orthorhombic AgI₅Rb₄ (No. 71); DFT (PBEsol) (remark: doubtful); hole effective mass m_h* harmonically averaged over directions: 1.289 mₑ
Ni3Fe (Pmmn); EAM (force field); volume per atom: 11 A^3/atom; vs observed: Ni3Fe (Pm-3m): volume = 11.14 Å³/atom (diffraction)
tetragonal Cu₄Ni₅Rh (No. 123); PET-OMat-S (machine-learned potential); lowest Γ-point phonon frequency excluding acoustic modes (imaginary reported as negative): 61.88 cm⁻¹
monoclinic As₂O₈PbTi (No. 12); GLLB-SC; calculated E_gap: 4.2 eV